Within r2SCAN, CoNi (space group Pmma) is found to have an average volume per atom of 10.6 Å^3/atom. Nb4O5 (space group P42/nmc) was studied in r²SCAN+rVV10, where its average volume per atom equals 11.8 Å^3/atom. As measured, it has a volume of 11.83 Å³/atom (diffraction). Within r²SCAN+rVV10, GaS (space group P-62c) is found to have an average volume per atom of 22.3 Å^3/atom. Experiment gives GaS (P63/mmc) a volume of 21.57 Å³/atom (diffraction). CsK6Lu7Hf5O24 (space group C2/m) was studied in r2SCAN, where its average volume per atom equals 17.4 Å^3/atom. Zr3As (space group P42/n) was studied in r2SCAN, where its average volume per atom equals 20.8 Å^3/atom. Zn16OsSi15N32 (space group P1) was studied in r²SCANh, where its average volume per atom equals 10.4 Å^3/atom. 3C-SiC was studied in HSE06, where its average volume per atom equals 10.3 Å^3/atom. In the lab, it shows a volume of 10.35 Å³/atom (diffraction). TiNb4Si2Sb (space group I4/mcm) was studied in r2SCAN, where its average volume per atom equals 16.9 Å^3/atom. Sc2Fe3Al (space group P63/mmc) was studied in r2SCAN, where its average volume per atom equals 15.3 Å^3/atom. Within r²SCANh, AgMg23Cd7InO32 (space group Cm) is found to have an average volume per atom of 12.8 Å^3/atom. BaCN2 (space group R-3c) (no spin) was studied in r2SCAN, where its average volume per atom equals 20.0 Å^3/atom. Within r2SCAN, Y2GaAlO6 (space group P21/c) is found to have an average volume per atom of 10.6 Å^3/atom. Within r2SCAN, wurtzite GaN (space group P63mc) is found to have an average volume per atom of 11.4 Å^3/atom. When GaN (P63mc) is measured, the volume is 11.52 Å³/atom (diffraction). Within r2SCAN, Na4PtHf4N6 (space group P2/m) is found to have an average volume per atom of 15.0 Å^3/atom. Within r²SCAN+U, Ra3Mo2O9 (space group P63/mmc) (no spin) is found to have an average volume per atom of 16.6 Å^3/atom. BaZrSb2 (space group I-42d) was studied in HSE06+D3, where its average volume per atom equals 34.7 Å^3/atom. Within r²SCANh, Cu5GaSi2Se8 (space group P1) is found to have an average volume per atom of 21.0 Å^3/atom. Within r2SCAN, Zr3PS4 (space group P63/mmc) is found to have an average volume per atom of 22.8 Å^3/atom. KBa7MgAl12SbO24 (space group R3m) was studied in r2SCAN, where its average volume per atom equals 19.6 Å^3/atom. Within r²SCAN+U, Na3Dy4Cu24NiO32 (space group R-3) is found to have an average volume per atom of 10.6 Å^3/atom. ScCu4Al (space group F-43m) was studied in LDA, where its average volume per atom equals 13.0 Å^3/atom. RbTaCO (space group P4/nmm) was studied in r2SCAN, where its average volume per atom equals 17.6 Å^3/atom. Within HSE06, PdSe (space group P42/m) is found to have an average volume per atom of 19.9 Å^3/atom. When PdSe (P42/mbc) is measured, the volume is 19.50 Å³/atom (153 K, diffraction). Within r²SCAN+rVV10, LaZnPO (space group P4/nmm) is found to have an average volume per atom of 17.9 Å^3/atom. CuAlTe2 (space group Pna21) was studied in r²SCAN+rVV10, where its average volume per atom equals 27.0 Å^3/atom. ScHfP2 (space group P4/nmm) was studied in r²SCAN+rVV10, where its average volume per atom equals 18.1 Å^3/atom. Within r2SCAN, Ag2Nb3Se6 (space group Pbcn) is found to have an average volume per atom of 21.9 Å^3/atom. ZnSn2Sb (space group I-42d) was studied in r²SCAN+rVV10, where its average volume per atom equals 31.4 Å^3/atom. KBaNb4WO9 (space group P4mm) was studied in r2SCAN, where its average volume per atom equals 12.9 Å^3/atom. Within HSE06, In12AlP13 (space group R3) is found to have an average volume per atom of 25.2 Å^3/atom. MgSe (space group P63/mmc) was studied in rev-vdW-DF2, where its average volume per atom equals 24.8 Å^3/atom. Al2Ge3Se2 (space group R-3m) was studied in r²SCAN+rVV10, where its average volume per atom equals 24.0 Å^3/atom.